Calculated properties

Mo₂O₆U (space group C2/m, no. 12) by r2SCAN (remark: doubtful: it includes the strain energy of another functional's geometry) -> formation energy -2.59 eV atom⁻¹
Ca2Hf3O8 (space group C2/m) by LDA (remark: doubtful: it includes the strain energy of another functional's geometry) -> formation energy -3.79 eV atom⁻¹
La₅Pb₃Zn (space group P6₃/mcm, no. 193) by LDA (remark: doubtful: it includes the strain energy of another functional's geometry) -> formation energy -0.50 eV atom⁻¹
ZrTi3Fe4H4 (space group Fmm2) by PET-OMat-S (machine-learned potential) -> formation energy -0.30 eV atom⁻¹
Al₂Se₄Te (space group I4/m, no. 87) by HSE06 -> formation energy -0.72 eV atom⁻¹
Ir₂Sc₃Zn (space group P4/mmm, no. 123) by LDA (remark: doubtful: it includes the strain energy of another functional's geometry) -> formation energy -0.85 eV atom⁻¹
As₂IrLaRh (space group P4/nmm, no. 129) by vdW-DF-cx (remark: doubtful: it includes the strain energy of another functional's geometry) -> formation energy -0.90 eV atom⁻¹
Hf₃S₄Se₄Ti (space group Pm, no. 6), 2D sheet, number of layers: 1 by r²SCAN+D3(BJ) -> formation energy -1.56 eV atom⁻¹
ordered WS₁.₅Se₀.₅ (space group P2₁/m, no. 11), 2D sheet, number of layers: 1 by PET-MAD-S 1.6+D3(BJ) (machine-learned potential) -> formation energy -0.83 eV atom⁻¹
lead orthosilicate (Pb₂SiO₄) (space group Pnma, no. 62) by PBEsol -> formation energy -1.91 eV atom⁻¹ [observed: Pb2SiO4 (phase not stated): formation enthalpy -1309 kJ/mol (298.16 K, crystalline)]
AgAu₃Ti₂ (space group Imma, no. 74) by PET-OMat-S (machine-learned potential) -> formation energy -0.29 eV atom⁻¹
AuI₄K₅ (space group I4/mmm, no. 139) by r2SCAN -> formation energy -1.50 eV atom⁻¹
ordered Ga₀.₂Al₀.₈N (space group I4/m, no. 87) by HSE06 -> formation energy -1.09 eV atom⁻¹
Ag₄Au₅Cu (space group P2/m, no. 10) by PET-OMat-S (machine-learned potential) -> formation energy -0.06 eV atom⁻¹
Al₂InPSb₂ (space group P3m1, no. 156) by HSE06 -> formation energy -0.26 eV atom⁻¹
Cr23C6-type B₆Co₂₃ by PET-OMat-S (machine-learned potential) -> formation energy -0.15 eV atom⁻¹
Lu2TiO5 (space group Cmcm) by r²SCAN+D3(BJ)-ATM -> formation energy -3.66 eV atom⁻¹
niobium ditelluride (NbTe₂) (space group P6₃/mmc, no. 194) by rev-vdW-DF2 (remark: doubtful: it includes the strain energy of another functional's geometry) -> formation energy -0.44 eV atom⁻¹
BaSn₃ (space group I4/mmm, no. 139) by r2SCAN -> formation energy -0.47 eV atom⁻¹ [observed: BaSn3 (P63/mmc): formation enthalpy -0.504 eV/atom (298 K)]
NiRh₃ (space group Pmmm, no. 47) by r2SCAN -> formation energy 0.05 eV atom⁻¹
tantalum triselenide (TaSe₃) (space group P2₁/m, no. 11) by LDA (remark: doubtful: it includes the strain energy of another functional's geometry) -> formation energy -0.67 eV atom⁻¹
NbCl4 (space group C2/m) by rev-vdW-DF2 -> formation energy -1.48 eV atom⁻¹ [observed: formation enthalpy -694.5 kJ/mol (298 K)]
Cd₂Hg₃S₃Se₂ (space group Imm2, no. 44) by HSE06 -> formation energy -0.47 eV atom⁻¹
NiPt (space group P2/m, no. 10) by PET-OMat-S (machine-learned potential) -> formation energy -0.07 eV atom⁻¹ [observed: NiPt (P4/mmm): formation enthalpy -19 kJ/mol (298 K, calorimetry)]